At the PET-OMat-S (machine-learned potential) level, tetragonal intermetallic Ta3Li2 [I4/mmm] shows a frequency of the lowest Γ-point optical mode (negative values denote imaginary frequencies) of 81.74 cm^-1. According to r²SCAN, tetragonal silver cadmium zirconium telluride Ag2CdZrTe4 [I-42m] has a frequency of the lowest Γ-point optical mode (negative values denote imaginary frequencies) of 29.17 cm^-1. According to PET-OMAD-S (machine-learned potential), trigonal titanium niobium tantalum nitride TiNb2Ta2N5 [P3m1] has a frequency of the lowest Γ-point optical mode (negative values denote imaginary frequencies) of 77.80 cm^-1. At the r²SCAN level, galena (lead sulfide) [Fm-3m] (-2% biaxial strain parallel to (111)) shows a frequency of the lowest Γ-point optical mode (negative values denote imaginary frequencies) of 26.42 cm^-1. According to EAM (force field), Ti3Mo [Immm] has a frequency of the lowest Γ-point optical mode (negative values denote imaginary frequencies) of 75.21 cm^-1. According to HSE, Heusler InFeCo2 has a frequency of the lowest Γ-point optical mode (negative values denote imaginary frequencies) of 178.8 cm^-1. At the GGA-PBEsol level, rhombohedral Hg5S4Se [R3m] shows a frequency of the lowest Γ-point optical mode (negative values denote imaginary frequencies) of 17.63 cm^-1. According to HSE, orthorhombic intermetallic MgHfAg4 [Cmmm] (under an applied pressure of 3 GPa) has a frequency of the lowest Γ-point optical mode (negative values denote imaginary frequencies) of 32.52 cm^-1. At the GGA-PBEsol level, tetragonal intermetallic Ti2HfNi [P4/mmm] shows a frequency of the lowest Γ-point optical mode (negative values denote imaginary frequencies) of 119.2 cm^-1, a basal-plane resistivity due to electron-phonon scattering at 300 K of 39.03 uOhm cm, a ρph(300 K) along c of 47.17 uOhm cm, an electron-phonon coupling constant λ of 0.528 and a mean free path of electrons at 300 K of 3.060 nm. According to PET-MAD-S 1.6 (machine-learned potential), rhombohedral Hg4Se3Te [R3m] (+2.4% biaxial strain parallel to (11-20)) has a frequency of the lowest Γ-point optical mode (negative values denote imaginary frequencies) of 18.42 cm^-1. At the GGA-PBEsol level, rhombohedral barium bismuthate (BaBiO3) [R3] shows a frequency of the lowest Γ-point optical mode (negative values denote imaginary frequencies) of 89.64 cm^-1, a mean high-frequency relative permittivity of 5.313, a zero-frequency electronic refractive index (directional average) of 2.305 and a birefringence Δn (ne − no) of -0.307. In experiments on BaBiO3 (C2/m), the electronic permittivity is 7 (fit of reflectivity spectra). According to r²SCAN, tetragonal potassium gallium iodide K4GaI5 [I4] has a frequency of the lowest Γ-point optical mode (negative values denote imaginary frequencies) of 30.44 cm^-1, a mean high-frequency relative permittivity of 3.226, a zero-frequency electronic refractive index (directional average) of 1.796 and a birefringence Δn (ne − no) of 0.009. At the GGA-PBEsol level, GaAlN2 [R-3m] (at 6 GPa) shows a frequency of the lowest Γ-point optical mode (negative values denote imaginary frequencies) of 208.1 cm^-1. At the SevenNet-l3i5 (machine-learned potential) level, tetragonal intermetallic WMoPt4 [P4/mmm] (ε = +2.4% along [001], all other strain components zero) shows a frequency of the lowest Γ-point optical mode (negative values denote imaginary frequencies) of 36.17 cm^-1. At the r²SCAN level, tetragonal lithium indium gallium selenide Li2InGaSe4 [I-4] (under an applied pressure of 1.5 GPa) shows a frequency of the lowest Γ-point optical mode (negative values denote imaginary frequencies) of 67.19 cm^-1, a mean high-frequency relative permittivity of 5.394, a zero-frequency electronic refractive index (directional average) of 2.322 and a birefringence Δn (ne − no) of 0.073. At the PET-MAD-S 1.6 (machine-learned potential) level, trigonal vanadium tantalum niobium carbide VTa4NbC6 [P3m1] shows a frequency of the lowest Γ-point optical mode (negative values denote imaginary frequencies) of 68.10 cm^-1. At the MACE-MPA-0 (machine-learned potential) level, tetragonal Cs2Rb2OBr2 [I4/mmm] shows a frequency of the lowest Γ-point optical mode (negative values denote imaginary frequencies) of 24.93 cm^-1. According to HSE, tetragonal sodium silver aluminum sulfide NaAgAl2S4 [I-4] has a frequency of the lowest Γ-point optical mode (negative values denote imaginary frequencies) of 61.14 cm^-1. At the SevenNet-l3i5 (machine-learned potential) level, cubic barium magnesium oxide Ba3MgO [Pm-3m] shows a frequency of the lowest Γ-point optical mode (negative values denote imaginary frequencies) of -37.03 cm^-1. According to HSE, hexagonal titanium iridium germanide TiIrGe [P-6m2] (ε = +1.5% along [0001], all other strain components zero) has a frequency of the lowest Γ-point optical mode (negative values denote imaginary frequencies) of 110.7 cm^-1. According to HSE, trigonal CdSrS2O8 [P-3m1] has a frequency of the lowest Γ-point optical mode (negative values denote imaginary frequencies) of -44.86 cm^-1. At the PET-OMat-S+D3(BJ) (machine-learned potential) level, orthorhombic lanthanum gold selenide LaAuSe2 [Pnnm] (ε_biax = -4.5% in the (010) plane, all other strains zero) shows a frequency of the lowest Γ-point optical mode (negative values denote imaginary frequencies) of -37.62 cm^-1. At the GGA-PBEsol level, monoclinic SnCa2GeSe4 [P2/m] (ε_biax = -2.25% in the (001) plane, all other strains zero) shows a frequency of the lowest Γ-point optical mode (negative values denote imaginary frequencies) of 56.72 cm^-1. According to GGA-PBEsol, monoclinic strontium calcium lead telluride Sr2CaPbTe4 [P2/m] has a frequency of the lowest Γ-point optical mode (negative values denote imaginary frequencies) of 39.40 cm^-1.